Simulation summary

Measurements on FeGe (C2/m) find an ordered moment of 0.8 μB (monoclinic (CoGe type), for Fe, 20 K, 2c site, average over incommensurate modulation). Measurements on FeGe (cubic B20, P213) find a saturation moment per atom of 0.5 μB. At the r2SCAN level, monoclinic FeGe shows a highest magnetic moment on any atom of 2.56 μ_B, a net magnetization of 0.94 T, a magnitude of the spin polarisation of the Fermi-level density of states of 22 % and an energy of the lowest non-ferromagnetic order relative to the ferromagnetic state of 28 meV per magnetic atom.

At the r2SCAN+U level, monoclinic KNiSbO4 (No. 8) shows a formation energy from the elements of -1.65 eV/atom.

At the DD-r2SCANH with spin-orbit coupling level, triclinic Ag4Hg3Sn2Se9 (No. 1) shows a DD-r²SCANH Eg(min. direct) − Eg(fundamental) of 0.00 eV.

At the diffusion Monte Carlo on cohesion (with LDA's fixed nodes, against r2SCAN+rVV10) level, tetragonal Al2CS (No. 122) shows a ΔE_coh (DMC − DFT) of -0.10 eV/atom.

According to UppASD on a fit to orders in HSE06, angelellite (Fe4O3(AsO4)2) has a Néel temperature TN adopted in atomistic spin dynamics (ASD) of 99 K.

According to r2SCAN, tetragonal Mn2ZnGa (No. 123) has a highest magnetic moment on any atom of 3.65 μ_B, a net magnetization of 0.00 T, a magnitude of the spin polarisation of the Fermi-level density of states of 0.00 % and an energy of the lowest non-ferromagnetic order relative to the ferromagnetic state of -55 meV per magnetic atom.

At the PBEsol level, the (310) facet of magnesiochromite (MgCr2O4) (remark: may be polar) shows an E_surf of 1.80 J/m2.

According to r2SCAN, tetragonal UNi2Ge2 (No. 139) has a magnetization M of 0.00 μB/atom.